DFT results

At the HSE06+D3(BJ) level, a titanium-for-vanadium substitution (Ti_V) in ordered VCl1.5Br1.5 (P-62m) (16.7% Ti substitution) shows a net spin moment of the cell of 11 μB and a largest spin moment on one atom of 2.073 μB.

According to PBEsol+DMFT, Pb substituting for V in 1T-VSe2 (P-3m1) (25% Pb) has a largest lasting moment of a d shell in the paramagnet of 1.123 μB and a largest instantaneous moment of a d shell of 2.089 μB.

At the r2SCAN+rVV10 level, YNiAu(001) (P21/c) (t_film = 13.7 Å) shows a work function of 3.87 eV.

At the DFT (r2SCAN) level, the (100) surface of HfCoSi (P4/nmm) (9.2 Å film) shows a calculated band gap of 0.00 eV.

At the DFT (r2SCAN) level, a hafnium-for-zirconium substitution (Hf_Zr) (next to 12 Zn and 4 Zr) in ScZr3Zn8 (P3m1) (1 in every 9 substituted) shows a lattice constant a of 5.223 Å, a lattice constant c of 8.352 Å, a mean distance from the doped site to its 16 nearest neighbours of 3.062 Å and a change in volume per atom of -0.211 %.

According to MACE-MPA-0+D3(BJ) (machine-learned potential), neutral silicon on the germanium site (Si_Ge) (site 2 of 2) in ordered Ge0.75Si0.25C (P-6m2) (32-atom host supercell, chemical potentials taken from the elemental phases) has a defect formation energy of -2.41 eV.

At the hybrid DFT (HSE06) level, a neutral Te vacancy (site 1 of 4) in SnGe6Se3Te4 (Cm) (42-atom cell) shows a calculated widest gap near the Fermi level of 0.239 eV and a calculated gap between filled and empty levels of 0.239 eV.

According to DFT (PBEsol), Ta substituting for Sc in ScPdNiGa (F-43m) (1 in 8) has a substitution energy of 1.25 eV.

According to hybrid DFT (HSE06), Rb2PdH4 (I4/mmm) has an elastic constant C44 of 5.79 GPa, a Poisson's ratio (Hill average) of 0.292, a longitudinal speed of sound in a polycrystal of 2.692 km/s, a transverse speed of sound in a polycrystal of 1.460 km/s and an elastic Debye temperature of 173.8 K.

At the OFR2 level, VMoO5 (P4/n) shows a density of states within about 0.4 eV of the Fermi level of 0.152 states/eV per atom, a spin polarisation near the Fermi level of 29.17 % and a largest spin moment on one atom of 0.751 μB. In experiments on it, the ordered moment is 0.41 μB (for V, 2 K, neutron powder diffraction).

According to hybrid DFT (HSE06), Fe8Co4SiGe3 (P-43m) has a calculated band gap of 0.00 eV.

At the hybrid DFT (HSE06) level, the (010) surface of La2CoPtGe4 (Amm2) (8.6 Å film) (remark: doubtful: it includes the strain energy of another functional's geometry) shows a surface energy of 1.32 J/m².

At the GAM level, Mg4Au6InHg (P2/m) shows a calculated band gap of 0.00 eV.

At the r2SCAN+D3(BJ) level, CaPtP(110) (Pmc21) (t_film = 3.8 Å) shows an ionization potential of 2.59 eV.

According to DFT (PBEsol), La2GaN3(001) (C2/c) (t_film = 5.9 Å) has an electron affinity of 2.46 eV.

According to HSEsol, MgRhIn2(001) (Cmcm) (t_film = 16.8 Å) has a calculated band gap of 0.00 eV.

According to DFT (r2SCAN), an arsenic-for-gallium substitution (As_Ga) in Ta2GaC MAX phase (1 in every 8 substituted) (remark: doubtful) has a substitution energy of 0.57 eV.

At the DFT (r2SCAN) level, Mn3Sb2(10-11) (R-3m) (t_film = 4.5 Å) (remark: doubtful) shows a work function of 4.39 eV.

According to PET-OMat-S (machine-learned potential), RhPdBi4 (P4/mmm) has an elastic constant C44 of 24.20 GPa, a Poisson's ratio (Hill average) of 0.344, a longitudinal speed of sound in a polycrystal of 3.351 km/s, a transverse speed of sound in a polycrystal of 1.633 km/s and an elastic Debye temperature of 184.0 K.

At the DFT (r2SCAN) level, zircon-type EuCrO4(110) (t_film = 5.2 Å) shows a largest spin moment on one atom of 6.538 μB.

At the DFT (PBEsol) level, Ti2InN(11-20) (R-3m) (t_film = 7.7 Å) shows a density of states within about 0.2 eV of the Fermi level of 0.633 states/eV per atom.

At the RS-DDH level, neutral selenium on the gallium site (Se_Ga) (site 1 of 4) in Ga4Al4Se7S (P3m1) (48-site supercell) shows a calculated widest gap near the Fermi level of 0.693 eV and a calculated gap between filled and empty levels of 0.000 eV.

At the DFT (PBEsol) level, HfTi3C2N2(11-20) (R3m) (t_film = 6.1 Å) shows a density of states within about 0.2 eV of the Fermi level of 0.506 states/eV per atom.

At the HSE12 level, MnCr2GeS6 (R3) (remark: doubtful) shows a calculated widest gap near the Fermi level of 1.464 eV.

According to hybrid DFT (HSE06), HfTi2N(100) (Cmmm) (t_film = 4.6 Å) has a density of states within about 0.2 eV of the Fermi level of 0.844 states/eV per atom.

At the BLYP level, a neutral vanadium vacancy (Vac_V) in Ti3VC2N2 (P4/mmm) (32-atom host supercell, chemical potentials taken from the elemental phases) (remark: doubtful: it includes the strain energy of another functional's geometry) shows a defect formation energy of 3.81 eV.

According to hybrid DFT (HSE06), a neutral Se vacancy (next to 1 Au and 3 Ni) in AuNi5Se8 (F-43m) (28-atom cell, from the pure elements) (remark: doubtful: it includes the strain energy of another functional's geometry) has a defect formation energy of 0.51 eV.

According to hybrid DFT (HSE06), a scandium-for-zirconium substitution (Sc_Zr) in HfZrCu2Sn4 (P4mm) (1 in every 4 substituted) has a substitution energy of -0.03 eV.

At the vdW-DF2 level, MnIr3 (P63/mmc) (remark: not the ground state) shows a volume of 15.1 Å³ per atom.

At the DFT (PBEsol) level, a neutral In-on-Se antisite in In3SbSe2 (I4/mmm) (30-atom cell, from the pure elements) shows a defect formation energy of 1.33 eV.

According to DFT (PBEsol), Co3Ni2(11-20) (R-3m) (t_film = 6.1 Å) has a work function of 4.58 eV.

According to DFT (PBEsol), CaNi4Si6(001) (I-42m) (t_film = 4.2 Å) has a surface energy of 1.66 J/m².